First-principles data

crystal	symmetry	system	method	remark	result	experimental value
InGaAlAs$_{3}$	P3m1, No. 156	$\mathrm{Al_{Ga}}^{0}$, 24-atom cell	HSE06@PBE	-	theoretical widest band gap in the vicinity of the Fermi level 1.076 eV; theoretical E$_{LUMO}$ − E$_{HOMO}$ 1.076 eV	-
wurtzite BN	-	-	r2SCAN	-	theoretical widest band gap in the vicinity of the Fermi level 5.753 eV; theoretical E$_{LUMO}$ − E$_{HOMO}$ 5.753 eV	BN (hexagonal, P63/mmc): band gap 5.97 eV (bulk)
YNbO4	P2/c	-	HSE06@PBE	-	theoretical widest band gap in the vicinity of the Fermi level 5.401 eV; theoretical E$_{LUMO}$ − E$_{HOMO}$ 5.401 eV	YNbO4 (C2/c): band gap 4.1 eV (powder, absorption edge and luminescence excitation)
InGa4AlN6	Cm	-	r2SCAN	-	theoretical widest band gap in the vicinity of the Fermi level 2.112 eV; theoretical E$_{LUMO}$ − E$_{HOMO}$ 2.112 eV	-
ordered Ga$_{0.5}$Al$_{0.5}$As	P1, No. 1	-	PBE+D3(BJ)	-	theoretical widest band gap in the vicinity of the Fermi level 1.191 eV; theoretical E$_{LUMO}$ − E$_{HOMO}$ 1.191 eV	-
MgZn$_{2}$Se$_{3}$	P3m1, No. 156	$\mathrm{Al_{Zn}}$ (site 2 of 2), 1 in 8	LDA	-	theoretical widest band gap in the vicinity of the Fermi level 1.174 eV; theoretical E$_{LUMO}$ − E$_{HOMO}$ 0.000 eV	-
LaAlO3	Imma	-	PBEsol	-	theoretical widest band gap in the vicinity of the Fermi level 3.726 eV; theoretical E$_{LUMO}$ − E$_{HOMO}$ 3.726 eV	LaAlO3 (R-3c): band gap 5.6 eV (single crystal, optical measurement)
Mg$_{3}$Se$_{2}$Te	P$\bar{3}$m1, No. 164	$\mathrm{Se_{Te}}^{0}$, 54-atom cell	HSE06@PBE	-	theoretical widest band gap in the vicinity of the Fermi level 1.304 eV; theoretical E$_{LUMO}$ − E$_{HOMO}$ 1.304 eV	-
LaYAl2O6	R32	-	HSE06+D3(BJ)-ATM	-	theoretical widest band gap in the vicinity of the Fermi level 6.248 eV; theoretical E$_{LUMO}$ − E$_{HOMO}$ 6.248 eV	-
NaCrO$_{2}$	C2/m, No. 12	$\mathrm{Na_{Cr}}^{0}$, 32-atom cell	PBEsol	doubtful: the moment doesn't fit the electron count, so bands are partly filled on this k-mesh	theoretical widest band gap in the vicinity of the Fermi level 1.142 eV; theoretical E$_{LUMO}$ − E$_{HOMO}$ 0.000 eV	-
GeSi$_{5}$C$_{6}$	P3m1, No. 156	$\mathrm{C_{Ge}}^{0}$, 48-atom cell	HSE06@PBE	-	theoretical widest band gap in the vicinity of the Fermi level 2.591 eV; theoretical E$_{LUMO}$ − E$_{HOMO}$ 2.591 eV	-
AlGaS2Te	Imm2	Bi substituting for Te (next to 2 Ga), 1 in 6	HSE06@PBE	-	theoretical widest band gap in the vicinity of the Fermi level 1.268 eV; theoretical E$_{LUMO}$ − E$_{HOMO}$ 1.268 eV; total spin moment m$_{s}$ of the cell 1 Bohr magnetons; maximum site-projected spin moment 0.281 Bohr magnetons	-
SrSe	Fm$\bar{3}$m, No. 225	$\mathrm{V_{Se}}^{0}$, 32-atom cell	PBE0	-	theoretical widest band gap in the vicinity of the Fermi level 2.262 eV; theoretical E$_{LUMO}$ − E$_{HOMO}$ 1.279 eV; maximum site-projected spin moment 0.000 Bohr magnetons	undoped SrSe (NaCl type, Fm-3m): optical gap 3.73 eV (300 K, absorption edge)
TaNbO5	P2/m	V substituting for Ta, 1 in 4	HSEsol	-	theoretical widest band gap in the vicinity of the Fermi level 2.736 eV; theoretical E$_{LUMO}$ − E$_{HOMO}$ 2.736 eV	-
ThO$_{2}$	Pnma, No. 62	$\mathrm{V_{Th}}^{0}$, 24-atom cell	HSE06	-	theoretical widest band gap in the vicinity of the Fermi level 2.958 eV; total spin moment m$_{s}$ of the cell 4 Bohr magnetons; maximum site-projected spin moment 0.744 Bohr magnetons	undoped ThO2 (Fm-3m): band gap 5.5 eV (approximate)
sillimanite (Al$_{2}$SiO$_{5}$)	-	-	HSE06+D3(BJ)	-	theoretical widest band gap in the vicinity of the Fermi level 7.102 eV; theoretical E$_{LUMO}$ − E$_{HOMO}$ 7.102 eV	band gap 9.1 eV (single crystal, XPS valence edge plus core-level electron energy loss onset)
Li$_{4}$NH	I4$_{1}$/a, No. 88	$\mathrm{C_{N}}$, 1 in 10	r2SCAN+D4	-	theoretical widest band gap in the vicinity of the Fermi level 1.000 eV; theoretical E$_{LUMO}$ − E$_{HOMO}$ 1.000 eV	-
α-PbO2-type GeO2	Pbcn	-	r2SCAN	-	theoretical widest band gap in the vicinity of the Fermi level 2.717 eV; theoretical E$_{LUMO}$ − E$_{HOMO}$ 2.717 eV	GeO2 (rutile, P42/mnm): band gap 4.6 eV (single crystal, spectroscopic ellipsometry)
ferroelectric LiTaO$_{3}$	R3c, No. 161	$\mathrm{N_{O}}$, 8.33% N	HSE06@PBE	-	theoretical widest band gap in the vicinity of the Fermi level 1.973 eV; theoretical E$_{LUMO}$ − E$_{HOMO}$ 1.498 eV; total spin moment m$_{s}$ of the cell 1 Bohr magnetons; maximum site-projected spin moment 0.267 Bohr magnetons	undoped LiTaO3 (R3c): band gap 4.7 eV
Na4O8SSe	F222, #22	-	HSE06@PBE	-	theoretical widest band gap in the vicinity of the Fermi level 5.944 eV; theoretical E$_{LUMO}$ − E$_{HOMO}$ 5.944 eV	-
ordered MgS$_{0.5}$Se$_{0.5}$	P3m1, No. 156	$\mathrm{Sb_{Se}}$, 1 in 9	HSEsol	-	theoretical widest band gap in the vicinity of the Fermi level 1.466 eV; theoretical E$_{LUMO}$ − E$_{HOMO}$ 0.711 eV; total spin moment m$_{s}$ of the cell 1 Bohr magnetons; maximum site-projected spin moment 0.317 Bohr magnetons	-
In2GaAl2P5	R3m	-	HSE06+D4	-	theoretical widest band gap in the vicinity of the Fermi level 1.945 eV; theoretical E$_{LUMO}$ − E$_{HOMO}$ 1.945 eV	-
LaYNb$_{2}$O$_{8}$	C2, No. 5	$\mathrm{Cu_{i}}^{0}$, 24-atom cell	revPBE	-	theoretical widest band gap in the vicinity of the Fermi level 1.983 eV; theoretical E$_{LUMO}$ − E$_{HOMO}$ 0.000 eV	-
Mg3Zn3S5Se	P3m1	P substituting for S (site 4 of 5), 5% P	PBE	doubtful: the moment doesn't fit the electron count, so bands are partly filled on this k-mesh	theoretical widest band gap in the vicinity of the Fermi level 1.548 eV; theoretical E$_{LUMO}$ − E$_{HOMO}$ 0.000 eV	-
ordered Ge$_{0.625}$Si$_{0.375}$	P3m1, No. 156	-	PBE	-	theoretical widest band gap in the vicinity of the Fermi level 0.333 eV; theoretical E$_{LUMO}$ − E$_{HOMO}$ 0.333 eV	-
WMoS4	P-6m2	under +2.25% of biaxial strain in the (0001) plane	HSE06	-	theoretical widest band gap in the vicinity of the Fermi level 1.044 eV; theoretical E$_{LUMO}$ − E$_{HOMO}$ 1.044 eV	unstrained WMoS4 (alloy, P63/mmc): band gap 1.4 eV (photoluminescence at ambient conditions)
Cs2NaAlCl6	Fm-3m	Cu substituting for Na, 1 in 4	HSE06	-	theoretical widest band gap in the vicinity of the Fermi level 4.904 eV; theoretical E$_{LUMO}$ − E$_{HOMO}$ 4.904 eV	-
ordered InTe$_{0.5}$Se$_{0.5}$	P1, No. 1	$\mathrm{S_{Se}}$ (site 3 of 4), 1 in 8	PBE0@PBE	-	theoretical widest band gap in the vicinity of the Fermi level 1.549 eV; theoretical E$_{LUMO}$ − E$_{HOMO}$ 1.549 eV	-
PtSnS	P2$_{1}$3, No. 198	$\mathrm{I_{S}}$, 12.5% I	PBE	-	theoretical widest band gap in the vicinity of the Fermi level 0.513 eV; theoretical E$_{LUMO}$ − E$_{HOMO}$ 0.000 eV	-
KPt2S3	R-3m	neutral Pt interstitial, 24-atom cell	PBE0@PBE	-	theoretical widest band gap in the vicinity of the Fermi level 2.368 eV; theoretical E$_{LUMO}$ − E$_{HOMO}$ 2.368 eV	-
ordered W$_{0.5}$Mo$_{0.5}$S$_{1.5}$Se$_{0.5}$	P3m1, No. 156	$\mathrm{Re_{Mo}}$, 1 in 4	LDA	-	theoretical widest band gap in the vicinity of the Fermi level 0.493 eV; theoretical E$_{LUMO}$ − E$_{HOMO}$ 0.000 eV	-
GeSi4	Imma	neutral Si-on-Ge antisite, 30-atom cell	LDA	-	theoretical widest band gap in the vicinity of the Fermi level 0.468 eV; theoretical E$_{LUMO}$ − E$_{HOMO}$ 0.468 eV	Si0.8Ge0.2 (alloy, amorphous): optical gap 1.62 eV (film, hydrogenated (a-Si1-xGex:H), glow discharge)